- Sc5TiIn6(001) (space group Immm, orthorhombic), 6.6 Å thin film: HSE06 hybrid DFT theoretical bandgap 0.00 eV
- Ag3Cu2Al2 (space group R3m, rhombohedral): r2SCAN+SOC theoretical bandgap 0.00 eV
- Ba2AgIn2(010) (space group C2/m, monoclinic), 7.8 Å thin film: HSE06 hybrid DFT theoretical bandgap 0.00 eV
- La2CoIr3 (space group R-3m, rhombohedral): PBEsol+SOC theoretical bandgap 0.00 eV
- ordered W0.5Mo0.5SSe (space group P2/m, monoclinic), two-dimensional structure, number of layers: 3: HSE06+D3 theoretical bandgap 1.54 eV; vs measured: W0.5Mo0.5SSe (alloy, P63/mmc): optical gap 1.74 eV (nanostructure, UV-Vis absorbance)
- Cr3NAs (space group I4/mcm, tetragonal): HSE12 theoretical bandgap 0.00 eV
- calcium titanate(10-11) (space group R-3, rhombohedral), 13.1 Å thin film: HSE06 hybrid DFT theoretical bandgap 5.05 eV; vs measured: bulk CaTiO3 (Pnma): band gap 3.2 eV (powder, 295 K, UV-vis absorption)
- MgSc2Au4In (space group R-3m, rhombohedral): HSE06 hybrid DFT theoretical bandgap 0.00 eV
- NaSr4B3N6 (space group Im-3m): HSE06 hybrid DFT theoretical bandgap 3.11 eV
- As3Se4 (space group R-3m, rhombohedral), two-dimensional structure, number of layers: 2: HSE06+D3(BJ) theoretical bandgap 0.00 eV
- ordered Cd0.25Mg0.5Zn0.25S (space group C2, monoclinic): HSE06 hybrid DFT theoretical bandgap 3.57 eV
- Co2Zn2Ga (space group P4/mbm, tetragonal): DFT (PBEsol) theoretical bandgap 0.00 eV
- ordered NbCoSi0.25Ge0.75 (space group P-43m, cubic): HSE06 hybrid DFT theoretical bandgap 1.67 eV
- MgCd2S3(001) (space group Immm, orthorhombic), 11.3 Å thin film: BEEF-vdW theoretical bandgap 0.62 eV
- IrGa2O6, (010) slab, slab thickness of about 10 Å, surface indexed in the ordered cell: HSE06 hybrid DFT theoretical bandgap 0.00 eV
- RhPt2Bi4, (001) slab, slab thickness of about 12 Å, surface indexed in the ordered cell: DFT (PBEsol) theoretical bandgap 0.00 eV
- FeCoZn, (110) film, about 10 Å thick, with Rh for the outermost Co: r2SCAN meta-GGA theoretical bandgap 0.00 eV
- vacancy-ordered double perovskite Rb2HfCl6 (space group Fm-3m): r2SCAN+rVV10 theoretical bandgap 4.48 eV
- SrLa2S2F4(100) (space group I4/mmm, tetragonal), 4.0 Å thin film: HSE06 hybrid DFT theoretical bandgap 4.42 eV
- ordered In0.2Ga0.4Al0.4Sb (space group Cm, monoclinic): HISS theoretical bandgap 1.46 eV
- LaPtInGa2(100) (space group P4/nmm, tetragonal), 8.8 Å thin film: HISS+SOC theoretical bandgap 0.00 eV
- PtSn2Nb2S10 (space group Cm, monoclinic), two-dimensional structure, layer number N = 1: HSE06+D3(BJ) theoretical bandgap 0.32 eV
- high-pressure uranium(VI) oxide(100), 10.4 Å thin film: DFT (PBEsol) theoretical bandgap 1.72 eV; vs measured: bulk UO3 (phase not stated): band gap 2.3 eV
- NbMo2Pt (space group Ama2), (110) surface, 8.2 Å film: HSE06 hybrid DFT theoretical bandgap 0.00 eV